Compound & Symmetry & Case & measured & Functional & Volume per atom [Å^3/atom] \\
\hline
polydymite (trinickel tetrasulfide) & - & at 12 GPa & Ni3S4 (Fd-3m) at ambient pressure: volume = 15.10 Å³/atom (diffraction) & MACE-MPA-0 (machine-learned potential) & 14.0 \\
KLuTe2 & P63/mmc, No. 194 & - & - & MACE-MPA-0 (machine-learned potential) & 35.1 \\
CoFePdV & Pmmm, No. 47 & - & - & PET-OMat-S (machine-learned potential) & 12.6 \\
AlCo2Sn2 & P-3m1, No. 164 & -1% biaxial strain in the (10-10) plane & - & r2SCAN meta-GGA & 15.6 \\
Fe3Ir2Ni6Pd & Pmm2, No. 25 & +2.4% biaxial strain in the (001) plane & - & DFT (PBEsol) & 11.9 \\
AlAs3Ga2 & I-4m2, No. 119 & -2.4% biaxial strain in the (001) plane & - & MS2 & 22.1 \\
Al2Cu4Ir & R-3m, No. 166 & - & - & SevenNet-0 (machine-learned potential) & 13.4 \\
Cd5Lu4Sc & P4/mmm, No. 123 & - & - & r2SCAN meta-GGA & 23.8 \\
As2NbSn2Ti & P4mm, No. 99 & - & - & DFT (PBEsol) & 19.4 \\
chalcopyrite cadmium germanium arsenide & - & - & - & MACE-MPA-0 (machine-learned potential) & 26.3 \\
ClF3H2Li6 & Cm, No. 8 & - & - & r2SCAN meta-GGA & 9.8 \\
AlGaInN4Sc & Pm, No. 6 & - & - & r2SCAN meta-GGA & 12.9 \\
C4H5BrN2O & P-1, No. 2 & at 1 GPa & C4H5BrN2O (P-1) at ambient pressure: volume = 11.53 Å³/atom (293 K, diffraction) & rVV10 & 10.2 \\
GeO6Pd2 & C2/m, No. 12 & - & - & r²SCAN+D3(BJ) & 11.2 \\
Ca2CdSe4Zn & Amm2, No. 38 & - & - & DFT (PBEsol) & 29.6 \\
IrNbTa & Fmmm, No. 69 & - & - & r2SCAN meta-GGA & 17.4 \\
La2CuAu3Sn4 & P-4m2 & - & - & r2SCAN meta-GGA & 23.9 \\
GaIn3Se4 & R3m, No. 160 & +2% biaxial strain in the (0001) plane & - & HSE06+D3 & 29.6 \\
Ag2As6SiSn3 & P1, No. 1 & - & - & HSE06 hybrid DFT & 26.2 \\
C2NbW & Pmm2, No. 25 & +1% uniaxial strain along [100] & - & DFT (PBEsol) & 10.8 \\
NbAl4 & I4/m & - & - & PET-MAD-S 1.6 (machine-learned potential) & 16.0 \\
AgCo8NiPt2 & P2/m, No. 10 & - & - & MACE-MPA-0 (machine-learned potential) & 12.4 \\
AlGa4InP6 & Pmm2, No. 25 & +1% uniaxial strain along [001] & - & HSE06 hybrid DFT & 21.3 \\
Sb3Sn & R-3m, No. 166 & - & - & r2SCAN meta-GGA & 30.7 \\
Li3PS4 (lithium thiophosphate) & I-42m, No. 121 & - & - & DFT (PBEsol) & 19.1 \\
InCuAl2O4 & P-6m2 & - & - & DFT (PBEsol) & 10.8 \\
In3Ga3Sb2As4 & P3m1 & - & - & SCAN & 27.5 \\
Co3Ga3MoTi & P-4m2, No. 115 & - & - & PET-OMat-S (machine-learned potential) & 13.2 \\
Ag2O4PbSn & P-6m2, No. 187 & at 6 GPa & - & DFT (PBEsol) & 15.6 \\
Ba2O6YZr & C2/m, No. 12 & at 20 GPa & - & DFT (PBEsol) & 13.7 \\
Zn2SnGeAs4 & Aem2 & - & - & DFT (PBEsol) & 23.8 \\
LaO2 & Fm-3m, No. 225 & - & - & WC & 15.4 \\